Simulation summary

| crystal | space group | system | measured | method | remark | result |
|---|---|---|---|---|---|---|
| gaseous indium tribromide (InBr3) | - | Br atom (bonded to In; one of 3 alike), isolated molecule | - | r²SCAN on r²SCAN+rVV10 geometries | - | ground-state QTAIM charge of Br -0.46 e; net Bader charge of the core-ionized bromine atom, core-hole charge included 0.19 e |
| reaction Ti(N(CH3)2)2(NH2)Cl* → Ti(N(CH3)2)2(NH2)* + Cl* on N/Ti-terminated TiN(100) | - | - | - | rev-vdW-DF2 | this method missed its lab check; the top lies below the separated reactants or products | activation energy from the adsorbed reactant 1.07 eV |
| amorphous InGaZnO4 with 6.9 OH per nm² | - | reaction O-H* + O-MoO2Cl* → (O)2MoO2* + HCl (later ligand exchange; following O-H* + MoO2Cl2 → O-MoO2Cl* + HCl; the grafted Mo is bonded to one O and one OH of the surface), 1.16 nm² cell | - | rev-vdW-DF2//r²SCAN+rVV10 | r2SCAN+rVV10 missed its lab check on barriers; one patch of a glass that a learned potential made | activation barrier 0.55 eV; backward barrier from the adsorbed products 0.14 eV; energetic span δE, max(E_j − E_i) with state j after state i, desorption included 0.82 eV |
| amorphous Al2O3 with 7.2 OH/nm² | - | reaction O-H* + GeH4 → O-GeH3* + H2, A = 1.11 nm² per cell | - | rev-vdW-DF2//r²SCAN+rVV10 | not checked against measurements; one patch of a glass that a learned potential made; other bonds change too; the slab has a lower form | reaction energy to the adsorbed products, relative to the separated reactants -0.24 eV; E(separated products) − E(separated reactants) -0.16 eV; desorption energy of the gaseous by-product 0.07 eV |
| In-Ga-O in the amorphous phase (In:Ga at. ratio 3:1) | - | O atom (neighbours Ga at 1.81 Å (which has 5 O), In at 2.08 Å (5 O), In at 2.09 Å (6 O)), pristine, quenched model 1, 1 eV broadening, energies calibrated against the measured ZnO peak | - | r²SCAN with a full core hole | not checked against measurements; a learned potential made the glass | O K-edge absorption cross section at the 1st of 3 peaks 0.90 Mb; maximum cross-section σ_max of O K-edge absorption peak 2 of 3 0.79 Mb; O K-edge XAS peak height (absolute cross section, 3rd of 3 peaks) 0.56 Mb |
| gaseous AlCl2(OMe) | - | name: dichloro(methoxo)aluminium | - | CCSD(T)//ωB97X-D3(BJ) | not checked against measurements | first vertical ionization energy 11.29 eV; adiabatic IE 10.47 eV; electron affinity E(optimized neutral) − E(optimized anion) 0.91 eV; VDE of the anion 2.43 eV |
| B + B system (two neutral atoms in free space) | - | lowest-energy state found, zero impact parameter, as a function of c.m. collision energy | - | scalar-relativistic CCSD(T) | not checked against measurements | distance of closest approach at 1 eV 1.171 Å; distance of closest approach at 3 eV 1.108 Å; distance of closest approach at 10 eV 0.968 Å; distance of closest approach at 30 eV 0.735 Å; distance of closest approach at 100 eV 0.4679 Å; distance of closest approach at 300 eV 0.2993 Å |
| product complex of the gas-phase protolysis Rh(cod)Cp + N2H4 → Rh(NH2NH)(cod) + CpH | - | singlet; cod: 1,5-cyclooctadiene | - | ωB97X-D3(BJ) | - | relative entropy at 298 K and 1 bar (vs. separated reactants) -188.1 J/(mol K); net charge of the first reactant fragment from Hirshfeld population analysis 0.01 e |
| additional Cl atom in a-Ti35Si22N43 | - | mean of the supercells, without zero-point correction | - | PBEsol on rescaled r²SCAN geometries | not checked against measurements; a most stable site has a host atom moved to another place, and a lower one may have been missed; the glass itself settled at a site, which makes this unsure; the chain of hops may not join up in DFT; for H in metallic glasses such barriers are mostly above the measured ones; a learned potential made the glass | activation energy for diffusion Q_d 3.39 eV |
| antiparallel bilayer PtSe2 halfway between the AbC AcB and AbC BaC stackings | - | 1 GPa out-of-plane compression, bottom-to-top site notation, anions capitalized | - | r²SCAN+rVV10 | not checked against measurements | ΔE (ΔH) relative to AbC AcB stacking 35.30 meV per unit cell; distance from the top atomic plane of the lower layer to the bottom atomic plane of the upper layer 2.964 Å |
| isolated system of one neutral aluminum atom and one neutral indium atom | - | lowest of the calculated electronic states | - | scalar-relativistic r²SCAN | - | E(HOMO) at a distance of 0.5 Å -6.05 eV; E(HOMO) at a distance of 0.6 Å -6.02 eV; E(HOMO) at a distance of 0.7 Å -6.45 eV; E(HOMO) at a distance of 0.8 Å -6.52 eV; E(HOMO) at a distance of 0.9 Å -5.56 eV; E(HOMO) at a distance of 1 Å -5.30 eV |
| amorphous In-Ga-Zn oxide (In:Ga:Zn = 4:1:1) | - | O atom (bonded to 3 In; 3.09 Å from the defect) at an O vacancy holding one H (charge +1; as H on metal; the missing O was bonded to 3 In and 1 Zn; nearest metals Zn at 1.9 Å, In at 2.1 Å, In at 2.2 Å, In at 2.4 Å and In at 3.6 Å) | - | LAK on r²SCAN geometries | such values missed their lab check; a learned potential made the glass | ¹⁷O C_Q 4.55 MHz |
| reaction H2O + [BF2(OH)2]⁻ → HF + [BF(OH)3]⁻ in aqueous solution | - | 1 M undissociated species in pure water, implicit solvent only | - | ωB97M-V/C-PCM//B3LYP-D4 | ωB97M-V favors borates' fluorination far too much, to judge by measurements | reaction free energy at 25 °C 57.0 kJ mol⁻¹ |
| isolated system of one neutral magnesium atom and one neutral zirconium atom | - | sign convention: + for a positive Zr end, state: lowest found | - | scalar-relativistic r²SCAN | - | dipole moment at a separation of 1.1 Å 2.47 D; dipole moment at a separation of 1.2 Å 2.45 D; dipole moment at a separation of 1.3 Å 2.59 D; dipole moment at a separation of 1.4 Å 2.75 D; dipole moment at a separation of 1.5 Å 2.87 D; dipole moment at a separation of 1.6 Å 2.37 D |
| gaseous Ni(NH3)⁺ | - | doublet, cation of: amminenickel | - | ωB97X-D3(BJ) | - | Ni partial atomic charge (Hirshfeld) 0.61 e; Hirshfeld charge of the ammine ligand 0.39 e; spin population (Hirshfeld) of the nickel atom 0.98; Hirshfeld spin population on coordinated ammonia 0.01 |
| Si2N2O | Cmc21 | O on N's site next to a vacancy of Si, charge -2, spin 1/2, about C1 symmetry | - | PBEsol on HSE06 geometries | - | total spin population on the N atoms 0.93 electrons; total spin population on the O atoms 0.02 electrons; total spin population on the Si atoms 0.05 electrons |
| surface-bound Rh(CH3C(CH2)CH3)F5 on RhAl(110) with mixed aluminum–rhodium termination | - | - | - | rev-vdW-DF2 | some starts fell apart, so it may be short-lived | shortest F–Al bond length between adsorbate and surface 1.80 Å; d_max(Rh-C) within the adsorbate 2.29 Å; longest C-C bond length in the adsorbate 1.50 Å; d_max(Rh-F) within the adsorbate 2.29 Å |
| alpha-quartz silica | - | Ga_Si–Al_Si center, charge state -1, C1 symmetry | - | r2SCAN | - | ⟨d(Al–O)⟩ over 3 O neighbors of the defect Al 1.710 Å; net integrated spin magnetization 1 μB |
| BaTiO3 in the perovskite structure with 1 vacant Ti site and 2 vacant O sites for every 8 formula units | - | T = 0 K, single domain, strain fixed at the zero-stress geometry, most favorable configuration found, SG Cm, pseudocubic a ≤ b ≤ c | - | r²SCAN+rVV10 with PBEsol's Born charges and ε∞ | this method missed its lab check; seems to include a switch that may be irreversible; the cell is polar, so this may be a frozen ferroelectric's response | differential permittivity along b averaged over fields from −1 to +1 MV/cm 148; b-axis induced polarization at E = 1 MV/cm (stiffer bias polarity) 11.51 μC cm⁻²; stored energy density at 1 MV/cm along the b axis for the stiffer field polarity 6.61 J/cm³; b-axis polarization induced by a 1 MV/cm field of the softer polarity 14.60 μC cm⁻²; ESD at 1 MV/cm along b (softer bias polarity) 4.48 J/cm³ |
| dissociative ionization of gas-phase C2F3 by electron impact to give CF2C⁺ + F + 2e⁻ | - | parent molecule: trifluorovinyl radical | - | CCSD(T)//ωB97X-D3(BJ) | not checked against measurements | thermochemical threshold at 0 K 15.21 eV |
| O vacancy with one H inside, in amorphous InZnO (cation ratio In:Zn = 1:1) | - | charge +1, H coordinated by Zn at 1.65 Å and In at 1.82 Å, nearest-neighbour O of H at 2.72 Å | - | r2SCAN | a learned potential made the glass; this method's wavenumbers just missed their lab check | maximum harmonic vibrational wavenumber of H 1605 cm-1; Bader charge of the hydrogen atom -0.39 e |
| HS⁻ binding to [Ru(H2O)6]³⁺ in water (giving [Ru(HS)(H2O)5]²⁺ + H2O) | - | ligand, in any protonation state: sulfide | - | ωB97M-V/C-PCM//B3LYP-D4 with no outer waters | the same calculation in ωB97M-V/SMD missed its lab check | log K for binding at 25 °C 30.7 |
| van der Waals bilayer of MoSSe in AbA BcB registry with the Se sides of its two Se-Mo-S layers facing each other | - | stacking written from the bottom layer up, anion sites capitalized, field-effect doping with two symmetric gates, 300 K electronic temperature, no relaxation upon doping, top vacuum referenced to bottom vacuum, both extrapolated to the midpoint between the two surface atomic planes | - | LDA | the same calculation in r2SCAN+rVV10 missed its lab check | potential step ΔV at 3×10¹³ cm⁻² hole doping -30.9 mV; potential step ΔV at 1×10¹³ cm⁻² hole doping -42.7 mV; potential step ΔV at 0.3×10¹³ cm⁻² hole doping -48.1 mV; built-in potential step without free carriers -50.7 mV; out-of-plane potential step at electron sheet concentration n_s = 0.3×10¹³ cm⁻² -47.8 mV; out-of-plane potential step at electron sheet concentration n_s = 1×10¹³ cm⁻² -41.6 mV |
| diamond cubic Si | Fd-3m | Au on Si's site next to N on Si's site, charge 0, spin 1, about C3v symmetry, nucleus: Si with 4 Si at 2.36 Å, 5.9 Å from the atom with the most spin, mean of 3 alike | - | HSE06 | the ground state is unsure; the isotropic part lacks core polarization | ²⁹Si isotropic hf coupling (A_xx + A_yy + A_zz)/3 -6.17 MHz; A_dip(²⁹Si) (A∥ = A_iso + 2A_dip) -1.33 MHz |
| gallium arsenide (GaAs) | F-43m | Frank partial of interstitial type, Burgers vector 1/3⟨111⟩, line along ⟨110⟩, fault plane (111), core structure: 5/7 ring, with every atom fourfold, dipole array with cores 20 Å apart | - | HSE06 on r²SCAN geometries | not checked against measurements; the cell has little or no gap, so it may not be converged | average line energy of the As- and Ga-terminated dislocation cores, sum of core, elastic strain and fault terms 1.077 eV/Å |
| LiGe | I4_1/a | - | a = 9.764, c = 5.784 Å (293 K, diffraction) | r2SCAN | - | a 9.736 Å; unit-cell edge length c 5.764 Å |
| beta-silicon nitride | - | O_N center, charge +1, on the N site with 3 Si at 1.73 Å, atom: Si with 3 N at 1.71 Å and 1 O at 1.80 Å, 1.8 Å from the defect | - | r2SCAN | - | Si Bader charge q (ground state) 3.09 e; defect-induced change in the Bader charge on silicon 0.01 e |
| 4H-silicon carbide | - | C_i–P_Si center, 4H polytype, charge +1, spin 1, on the hexagonal site of Si, about Cs symmetry, nucleus: C with 1 C at 1.36 Å and 2 Si at 1.79 Å, part of the defect and with the most spin | - | r²SCAN on HSE06 geometries | in a test radical the isotropic part was over 25% off the all-electron value | isotropic ¹³C hyperfine coupling constant 48.0 MHz; b(¹³C) (where A∥ = a + 2b) 28.9 MHz |
| gas-phase reaction LaEtCl2 → LaCl2 + Et | - | - | - | ωB97M-V//PBE0-D3(BJ) | not checked against measurements | bond-breaking enthalpy at 298 K 279.2 kJ mol⁻¹; Δ_rG (298 K, 1 bar) 228 kJ mol⁻¹; Δ_rG (500 K, 1 bar) 191 kJ mol⁻¹; Δ_rG (700 K, 1 bar) 155 kJ mol⁻¹ |
| amorphous indium gallium zinc oxide with an atomic ratio of In:Ga:Zn = 2:1:2 | - | O atom (bonded to 1 In, 2 Ga and 1 Zn; 2.98 Å from the defect) at an O vacancy (charge +2; the missing O was bonded to 1 In, 1 Ga and 1 Zn; nearest metals Zn at 2.3 Å, Ga at 2.7 Å, In at 3.0 Å, In at 3.1 Å and Ga at 3.4 Å) | - | LAK on r²SCAN geometries | such values missed their lab check; a learned potential made the glass | ¹⁷O C_Q -2.99 MHz |
| rutile-phase TiO2 | - | (110) film clamped to the lattice of RhO2, space group Cmm2, the ideal rutile cell's axes a ≤ b | - | PBEsol on r²SCAN+rVV10 geometries | this method missed its lab check | ion-clamped dielectric constant in the a direction 7.58; ε_∞ (E ∥ b) 7.58; high-frequency relative permittivity parallel to the c axis 8.14 |
| CO adsorbed at the Ru/Si-terminated (110) face of CsCl-type RuSi | - | - | - | detailed balance with unit sticking on RPBE//rev-vdW-DF2 | the same calculation in rev-vdW-DF2 missed its lab check on binding energies | log10 of the rate constant for desorption in s⁻¹ at 200 °C 1.6; log10 of the rate constant for desorption in s⁻¹ at 300 °C 4.1; log10 of the rate constant for desorption in s⁻¹ at 400 °C 5.7 |